First-principles data

When I(Br) in TlScFr2Br6 (Fm-3m) (1-in-24 replacement) is calculated with HSE06, the cell parameter a is 11.78 Å, the mean nearest-neighbor distance dNN of the dopant site is 2.891 Å and the relative change in volume per atom is 1.107 %.
When Si(Ga) in full-Heusler Ga2IrLi (1-in-16 replacement) is calculated with PBEsol, the cell parameter a is 6.009 Å, the average of the 8 shortest interatomic distances from the doping site is 2.538 Å and the relative change in volume per atom is -0.409 %.
When Au6Pd3Mn2 (C2/m) is calculated with PBEsol, the cell parameter a is 8.969 Å, the unit-cell parameter b is 3.970 Å, the c is 10.21 Å, the density ρ is 15.27 g cm⁻³, the nearest-neighbor distance averaged over all atoms is 2.789 Å and the lattice angle β of the conventional cell is 105.4 °.
We ran r2SCAN on CsC2O2 (C2/m) and found that its cell parameter a is 11.11 Å, its unit-cell parameter b is 7.018 Å and its c is 4.837 Å. In experiments on it, a = 11.177, b = 7.045, c = 4.742 Å (295 K, X-ray powder diffraction, on the paper's own axes).
We ran r2SCAN on Cu2NiMg4 (R-3m) and found that its cell parameter a is 4.357 Å and its c is 21.17 Å.
When O substituting for F (site 2 of 4) in BaFe2F8 (C2) (1 in 24) is calculated with HSE06, the cell parameter a is 13.86 Å, the unit-cell parameter b is 4.702 Å, the c is 4.784 Å, the mean nearest-neighbor distance dNN of the dopant site is 1.607 Å and the relative change in volume per atom is -0.633 %.
When Ta(Ge) in chalcopyrite MgGeAs2 (1-in-8 replacement) is calculated with r2SCAN, the cell parameter a is 5.955 Å, the c is 11.23 Å, the average of the 4 shortest interatomic distances from the doping site is 2.481 Å and the relative change in volume per atom is 0.903 %.
We ran r2SCAN on Pt3RhRu4 (P4mm) and found that its cell parameter a is 2.702 Å, its c is 15.56 Å, its density ρ is 15.97 g cm⁻³, its nearest-neighbor distance averaged over all atoms is 2.656 Å and its separation of the closest pair of atoms is 2.591 Å.